Calculated properties

## InAl2NP2 (No. 44), -1.5% biaxial strain in the (001) plane
DFT (PBEsol) results
average volume per atom: 17.9 Å3/atom

## Sr2HfAlO6 (No. 225)
DFT (PBEsol) results
average volume per atom: 12.3 Å3/atom

## TaW3Mo4 (No. 47)
SCAN+rVV10 results
average volume per atom: 15.7 Å3/atom

## MgBeHg2S4 (I-42m)
r2SCANh results
average volume per atom: 21.6 Å3/atom

## CdSe (Fm-3m)
r2SCAN meta-GGA results
average volume per atom: 23.0 Å3/atom
expt.: CdSe (P63mc): volume 28.05 Å³/atom (diffraction)

## In2Au3Sb5 (No. 160)
DFT (PBEsol) results
average volume per atom: 30.7 Å3/atom

## Cu2GaAsSe4 (No. 121)
DFT (PBEsol) results
average volume per atom: 22.6 Å3/atom

## AlB4N5 (No. 160)
GFN1-xTB (tight binding) results
average volume per atom: 6.9 Å3/atom

## CsKAg2Te2 (No. 164)
PET-OMAD-S (machine-learned potential) results
average volume per atom: 33.4 Å3/atom

## Li2CdSiSe2Te2 (Fmm2)
r2SCAN+D3(BJ) results
average volume per atom: 26.4 Å3/atom

## Sr4GeSe5 (No. 79)
r2SCAN meta-GGA results
average volume per atom: 29.8 Å3/atom

## copper aluminium ditelluride (No. 115)
PBEsol+D3 results
average volume per atom: 26.2 Å3/atom

## Hf3TiN4 (Cmmm)
r2SCAN meta-GGA results
average volume per atom: 11.1 Å3/atom

## MgZn3Zr4Rh4 (No. 107)
r2SCAN meta-GGA results
average volume per atom: 16.7 Å3/atom

## MgCdZnSe3 (P1)
r2SCAN meta-GGA results
average volume per atom: 25.8 Å3/atom

## Ca2AuN (No. 166)
r2SCAN meta-GGA results
average volume per atom: 20.3 Å3/atom
expt.: Ca2AuN (Cmcm): volume 19.89 Å³/atom (diffraction)